Pd2Co3In2 (space group C2/m, No. 12) by DFT (PBEsol) (remark: without LO-TO splitting) → highest optical phonon frequency at Γ 251 cm^-1
CoAl2Si2 (space group C2/m, No. 12) by MACE-MPA-0 (machine-learned potential) (remark: without LO-TO splitting) → highest optical phonon frequency at Γ 351 cm^-1
InGaCdO4 (space group R3m, No. 160) by DFT (PBEsol) (remark: without LO-TO splitting) → highest optical phonon frequency at Γ 602 cm^-1
V4CoNi3Si4 (space group Pmm2, No. 25) by DFT (PBEsol) (remark: without LO-TO splitting) → highest optical phonon frequency at Γ 395 cm^-1
Pd6NiBi (space group P4/mmm, No. 123) by PET-OMat-S (machine-learned potential) (remark: without LO-TO splitting) → highest optical phonon frequency at Γ 200 cm^-1
Cd3Zn3S2Te4 (space group Pm, No. 6) by Stillinger-Weber (force field) (remark: without LO-TO splitting) → highest optical phonon frequency at Γ 402 cm^-1
Hg2Mg3Se3Te2 (space group Cm, No. 8) by MACE-MPA-0 (machine-learned potential) (remark: without LO-TO splitting) → highest optical phonon frequency at Γ 269 cm^-1
HfMoSe3Te (space group P3m1, No. 156) by rVV10 (remark: without LO-TO splitting) → highest optical phonon frequency at Γ 245 cm^-1
C12H4Br4O2 (space group P21/c, No. 14) by rVV10 (remark: without LO-TO splitting) → highest optical phonon frequency at Γ 3139 cm^-1
SiO2 (silicon(IV) oxide) (space group P21/c, No. 14) by DFT (PBEsol) (remark: without LO-TO splitting) → highest optical phonon frequency at Γ 1236 cm^-1; vs lab value: SiO2 (rutile (stishovite), P42/mnm): highest zone-centre phonon 967 cm⁻¹ (Raman scattering)
Cd3ZnSe4 (space group P-43m, No. 215) by DFT (PBEsol) (remark: without LO-TO splitting) → highest optical phonon frequency at Γ 198 cm^-1
CaLiSb2 (space group I4/mmm, No. 139) by PET-OMAD-S (machine-learned potential) (remark: doubtful: it relaxed to a cell whose proportions differ from the given one's by over 8%; without LO-TO splitting) → highest optical phonon frequency at Γ 346 cm^-1
Sr6N2BiAs (space group Fm-3m, No. 225) by PET-OMAD-S+D3(BJ) (machine-learned potential) (remark: without LO-TO splitting) → highest optical phonon frequency at Γ 453 cm^-1
Zn3Lu4Ga (space group P4/mmm, No. 123) by PET-OMAD-S (machine-learned potential) (remark: without LO-TO splitting) → highest optical phonon frequency at Γ 150 cm^-1
MgCd3SeTe3 (space group Amm2, No. 38) by MACE-MPA-0 (machine-learned potential) (remark: without LO-TO splitting) → highest optical phonon frequency at Γ 237 cm^-1
TiZnSn (space group P63/mmc, No. 194) by MACE-MPA-0 (machine-learned potential) (remark: without LO-TO splitting) → highest optical phonon frequency at Γ 203 cm^-1